Calculated properties

According to r2SCAN, MgCdSSe [P3m1] has an a-axis lattice constant of 4.188 Å and a unit-cell parameter c of 20.39 Å. At the r2SCAN level, chlorine substituting for sulfur (Cl_S) in laurite (RuS₂) (1/16 substitution) shows an a-axis lattice constant of 5.652 Å, a mean dopant–neighbour distance over the 4 closest atoms of 2.459 Å and a relative change in mean atomic volume of 1.136 %. According to HSE06, KZrO3 [C2/m] (remark: doubtful: two programs disagree under PBEsol) has an a-axis lattice constant of 11.14 Å. At the r2SCAN level, TaPt₂Al₅ [Fmmm, No. 69] (remark: doubtful: a reported test of magnetic order or of stability may not show what is said of it) shows an a-axis lattice constant of 5.563 Å, a cell parameter along the b axis of 5.564 Å and a unit-cell parameter c of 15.82 Å. At the PBEsol level, Mo substituting for Cr in CrPt5 [Amm2] (1 in 6) shows an a-axis lattice constant of 4.535 Å, a cell parameter along the b axis of 8.219 Å, a unit-cell parameter c of 4.744 Å, a mean dopant–neighbour distance over the 12 closest atoms of 2.749 Å and a relative change in mean atomic volume of 0.438 %. According to r2SCAN+D3(BJ), lithium substituting for tin (Li_Sn) in SnTiNb₂S₈ [C2, No. 5] (1/4 substitution) has an a-axis lattice constant of 11.49 Å, a cell parameter along the b axis of 7.070 Å, a unit-cell parameter c of 6.068 Å, a mean dopant–neighbour distance over the 6 closest atoms of 2.562 Å and a relative change in mean atomic volume of -0.631 %. According to HSE06, tin substituting for phosphorus (Sn_P) in BaThP₂O₈ [C2/c, No. 15] (1/8 substitution) has an a-axis lattice constant of 13.13 Å, a cell parameter along the b axis of 5.626 Å, a unit-cell parameter c of 9.674 Å, a mean dopant–neighbour distance over the 4 closest atoms of 1.947 Å and a relative change in mean atomic volume of 4.243 %. Experimentally, NaBa3N (P63/mmc) has a = 8.441, c = 6.982 Å (hexagonal antiperovskite). At the r2SCAN level, NaBa₃N [P6₃/mmc, No. 194] shows an a-axis lattice constant of 8.516 Å, a unit-cell parameter c of 6.931 Å, a mass density of 3.426 g/cm^3, an average nearest-neighbor distance ⟨d_NN⟩ of 3.031 Å and a mean interatomic distance between nitrogen and its 6 nearest neighbouring atoms of 2.720 Å. At the r2SCAN level, ZrPtPd₂ [P4/mmm, No. 123] shows an a-axis lattice constant of 3.985 Å, a unit-cell parameter c of 4.058 Å, a mass density of 12.87 g/cm^3, an average nearest-neighbor distance ⟨d_NN⟩ of 2.817 Å and a mean interatomic distance between zirconium and its 12 nearest neighbouring atoms of 2.835 Å. At the r2SCAN level, germanium substituting for indium (Ge_In) in Pd₃In [Pm-3m, No. 221] (1/8 substitution) shows an a-axis lattice constant of 3.987 Å, a mean dopant–neighbour distance over the 12 closest atoms of 2.776 Å and a relative change in mean atomic volume of -0.928 %. According to PBEsol, a slab model of the (110) surface of In₂Te (with a thickness of about 12 Å) has an a-axis lattice constant of 6.283 Å, a cell parameter along the b axis of 6.827 Å, an average nearest-neighbor distance ⟨d_NN⟩ of 2.960 Å and a vertical height h between the lowest and highest atoms of 11.25 Å. At the HSE06 level, AgZnGaSe₃ [Cm, No. 8] shows an a-axis lattice constant of 13.62 Å, a cell parameter along the b axis of 4.028 Å, a unit-cell parameter c of 5.951 Å, a mass density of 5.423 g/cm^3, an average nearest-neighbor distance ⟨d_NN⟩ of 2.451 Å and a lattice angle β of the conventional cell of 115.8 °. At the r2SCAN level, Br substituting for O in CuO [P42/mmc] (1 in 16) shows an a-axis lattice constant of 2.943 Å, a unit-cell parameter c of 5.215 Å, a mean dopant–neighbour distance over the 4 closest atoms of 2.306 Å and a relative change in mean atomic volume of 5.263 %. At the r2SCAN level, cadmium substituting for lanthanum (Cd_La) in delafossite LaCuO₂ (1/8 substitution) shows an a-axis lattice constant of 3.814 Å, a unit-cell parameter c of 16.95 Å, a mean dopant–neighbour distance over the 6 closest atoms of 2.404 Å and a relative change in mean atomic volume of -1.653 %. According to r2SCAN, cadmium substituting for gallium (Cd_Ga) in Ir₂ZnGa [Fm-3m, No. 225] (1/8 substitution) has an a-axis lattice constant of 6.044 Å, a mean dopant–neighbour distance over the 8 closest atoms of 2.701 Å and a relative change in mean atomic volume of 1.377 %. At the r2SCAN level, tin substituting for germanium (Sn_Ge) (10-fold site) in LaGe₅ [Immm, No. 71] (1/20 substitution) shows an a-axis lattice constant of 4.009 Å, a cell parameter along the b axis of 6.356 Å, a unit-cell parameter c of 10.14 Å, a mean dopant–neighbour distance over the 10 closest atoms of 3.053 Å and a relative change in mean atomic volume of 1.679 %. At the r2SCAN level, palladium substituting for indium (Pd_In) in wurtzite InAs (5.56% Pd doping) shows an a-axis lattice constant of 4.276 Å, a unit-cell parameter c of 7.098 Å, a mean dopant–neighbour distance over the 4 closest atoms of 2.457 Å and a relative change in mean atomic volume of -1.389 %. According to r2SCAN, ZrTa₃V₈ [P3m1, No. 156] has an a-axis lattice constant of 5.095 Å and a unit-cell parameter c of 8.150 Å. At the HSE06 level, sulfur substituting for oxygen (S_O) (site 3 of 7) in SrHgAs₂O₇ [P-1, No. 2] (3.57% S doping) shows an a-axis lattice constant of 5.905 Å, a cell parameter along the b axis of 7.320 Å, a unit-cell parameter c of 7.674 Å, an average distance from the dopant site to its nearest neighbor of 2.079 Å and a relative change in mean atomic volume of 3.003 %. At the PBEsol level, aluminum substituting for gallium (Al_Ga) (site 1 of 3) in La₂Pd₃InGa₄ [C222, No. 21] (1/12 substitution) shows an a-axis lattice constant of 6.090 Å, a cell parameter along the b axis of 6.115 Å, a unit-cell parameter c of 10.68 Å, a mean dopant–neighbour distance over the 4 closest atoms of 2.513 Å and a relative change in mean atomic volume of 0.048 %. At the r2SCAN level, barium substituting for strontium (Ba_Sr) in Sr₂CaInN [P4/mmm, No. 123] (1/12 substitution) shows an a-axis lattice constant of 5.360 Å, a unit-cell parameter c of 4.868 Å, a mean dopant–neighbour distance over the 2 closest atoms of 2.766 Å and a relative change in mean atomic volume of 1.103 %. According to PBEsol, cadmium substituting for nickel (Cd_Ni) (4-fold site) in CuCo₃Ni₂S₈ [R3m, No. 160] (1/4 substitution) has an a-axis lattice constant of 6.666 Å, a unit-cell parameter c of 16.33 Å, a mean dopant–neighbour distance over the 4 closest atoms of 2.414 Å and a relative change in mean atomic volume of 4.585 %. At the PBEsol level, LiCl₂ [P-1, No. 2] shows an a-axis lattice constant of 4.060 Å, a cell parameter along the b axis of 4.155 Å and a unit-cell parameter c of 9.323 Å. According to PBEsol, gallium substituting for mercury (Ga_Hg) (site 1 of 2) in Hg₃ZrS₂Cl₆ [P2₁/c, No. 14] (1/6 substitution) has an a-axis lattice constant of 6.475 Å, a cell parameter along the b axis of 7.209 Å, a unit-cell parameter c of 13.31 Å, a mean dopant–neighbour distance over the 2 closest atoms of 2.514 Å and a relative change in mean atomic volume of -4.597 %. According to PBEsol, a slab model of the (11-20) surface of InGaTe (with a thickness of about 8 Å) has an a-axis lattice constant of 5.331 Å, a cell parameter along the b axis of 7.154 Å, an average nearest-neighbor distance ⟨d_NN⟩ of 2.814 Å and a vertical height h between the lowest and highest atoms of 6.361 Å. According to PBEsol, FePtPdNi [R3m, No. 160] has an a-axis lattice constant of 2.674 Å, a unit-cell parameter c of 25.44 Å, a mass density of 13.16 g/cm^3, an average nearest-neighbor distance ⟨d_NN⟩ of 2.617 Å and a smallest interatomic separation of 2.612 Å. At the r2SCAN level, barium substituting for strontium (Ba_Sr) in SrSnO₃ [Imma, No. 74] (1/6 substitution) shows an a-axis lattice constant of 5.752 Å, a cell parameter along the b axis of 8.099 Å, a unit-cell parameter c of 5.786 Å, a mean dopant–neighbour distance over the 5 closest atoms of 2.751 Å and a relative change in mean atomic volume of 1.085 %. According to r2SCAN, YZrBi [I4/mmm] has an a-axis lattice constant of 4.333 Å, a unit-cell parameter c of 16.98 Å, a mass density of 8.107 g/cm^3, an average nearest-neighbor distance ⟨d_NN⟩ of 3.117 Å and a mean interatomic distance between bismuth and its 9 nearest neighbouring atoms of 3.153 Å. At the r2SCAN+rVV10 level, Ru substituting for Bi in skippenite (Bi2Se2Te) [R-3m] (1 in 14) shows an a-axis lattice constant of 4.200 Å, a unit-cell parameter c of 29.60 Å, a mean dopant–neighbour distance over the 6 closest atoms of 2.640 Å and a relative change in mean atomic volume of -2.874 %. According to r2SCAN, As substituting for Te in Ga4SnSb2Te [I-42m] (1 in 4) has an a-axis lattice constant of 6.112 Å, a unit-cell parameter c of 12.34 Å, a mean dopant–neighbour distance over the 4 closest atoms of 2.504 Å and a relative change in mean atomic volume of -1.994 %. When WO3 (P4/ncc) is measured, a = 5.288, c = 7.863 Å (diffraction). According to r2SCAN, tetragonal WO₃ [P4/ncc, No. 130] has an a-axis lattice constant of 5.221 Å and a unit-cell parameter c of 7.947 Å. According to r2SCAN, platinum substituting for iridium (Pt_Ir) in IrAl₆Si₂ [P31m, No. 157] (1/6 substitution) has an a-axis lattice constant of 6.640 Å, a unit-cell parameter c of 3.765 Å, a mean dopant–neighbour distance over the 9 closest atoms of 2.577 Å and a relative change in mean atomic volume of 0.103 %.